DFT results

ordered Cd0.75Zn0.25O (R3m) by r2SCAN+D4 → calculated min. direct gap 0.168 eV; vs experimental value: Cd0.75Zn0.25O (alloy, Fm-3m): optical gap 2.8 eV
Ag2Al2STeSe2 (C2), +0.5% biaxial strain in the (001) plane by r2SCAN+D4 → calculated band-gap energy 1.79 eV
RuPd5GeSi2 (Amm2) by PBEsol → average volume per atom 14.2 Å³/atom
Al2Cu (C2/c) by r2SCAN+SOC → average volume per atom 14.3 Å³/atom; vs experimental value: Al2Cu (I4/mcm): volume 14.96 Å³/atom (diffraction)
MgCN2 (R-3m), +0.5% biaxial strain in the (11-20) plane by mBEEF → strain energy per atom 0.310 meV/atom, ⟨σ_∥⟩ (tension positive) 1.480 GPa
Sc2Ni2Ge (Immm) by PET-OMat-S (machine-learned potential) → formation energy -0.66 eV per atom
YScC (P2/m), uniaxially strained by +0.8% along [010] by HISS+SOC → calculated band-gap energy 0.00 eV
IrPt (Pm-3m) by HSE06 → formation energy 0.42 eV per atom
Ti2SnO6 (Ima2) by r2SCAN → formation energy -2.60 eV per atom
Rb2AuCl (Cmcm), uniaxially strained by +1.2% along [010] by HSE06 → a-axis lattice constant 4.771 Å, b 26.63 Å, unit-cell parameter c 4.818 Å, density ρ 4.375 g/cc, average nearest-neighbor distance 3.221 Å, minimum first-shell distance around Au 3.003 Å
HfNiGe2 (P4/nmm) by PET-OMat-S (machine-learned potential) → G_Hill 65.99 GPa, Young's modulus E in the Hill approximation 168.7 GPa, c11 193.0 GPa, c12 78.99 GPa, c13 102.0 GPa, c33 188.2 GPa
karelianite (V2O3), -3.6% biaxial strain in (10-10), no Poisson relaxation by r2SCAN → lowest q = 0 optical phonon frequency ν_opt (minus sign if imaginary) 222.2 cm-1